First-principles data

compound  space group  experiment  theory  remark  computed bandgap [eV]
LiAl3P2S2  P-4m2  -  HSE06 hybrid DFT  -  2.90
cotunnite-type lead bromide  -  band gap 4.23 eV (from exciton spectrum)  DD-r2SCANH with spin-orbit coupling  -  3.96
RbBi3O4F2  Amm2  -  HSE06 hybrid DFT  -  3.94
tellurium diiodide  Pbca  -  HSE06 hybrid DFT  -  1.59
barium zincate  P3_121  -  DFT (PBE)  -  2.37
Mn2C  I4_1/amd  -  r2SCAN meta-GGA  -  0.00
YBiTeI  R-3m  -  r2SCAN+rVV10  -  0.10
ScZrSiP  Pmmn  -  r2SCAN meta-GGA  -  0.00
cesium fluoride  F-43m  CsF (rock salt, Fm-3m): band gap 9.8 eV (mostly low-temperature values)  HSE06 hybrid DFT  -  6.38
barium thorate  Imma  -  HSE06 hybrid DFT  -  5.11
AuCdSi3As5  P1  -  HSE06 hybrid DFT  -  0.76
RbLuHf2O6  P-3m1  -  HSE06 hybrid DFT  -  5.28
Tm2Ge(TeO6)(TeO3)2  P3  -  r2SCAN+rVV10  4f levels left out  2.56
Sc2ClF5  Imm2  -  HSE06 hybrid DFT  -  6.24
TlIO3  R3m  -  evGW0  -  4.29
CsCdP  P2_13  -  r2SCAN+rVV10  -  1.04
Cs2CoO3  C2/m  -  HSE06 hybrid DFT  -  2.93
Cs3LaBi2  Ibam  -  HSE06 hybrid DFT  -  1.09
cotunnite-type barium bromide chloride  -  -  r2SCAN0  -  6.66
BaFe2O4  C2  -  DFT (PBE)  -  1.66
anti-Ruddlesden-Popper Ba4Sb2O  I4/mmm  -  r2SCAN+rVV10  -  0.91
pyrargyrite silver thioantimonite  -  optical gap 1.93 eV (pyrargite, single crystal, 300 K, absorption edge)  HSE06 hybrid DFT  -  1.65
potassium tetrabromopalladate(II)  C2/m  K2PdBr4 (P4/mmm): optical gap 1.82 eV (single crystal, 8 K, optical absorption)  HSE06 hybrid DFT  -  2.75
Cs2CrVF6  I4/mmm  -  r2SCAN+U  -  1.87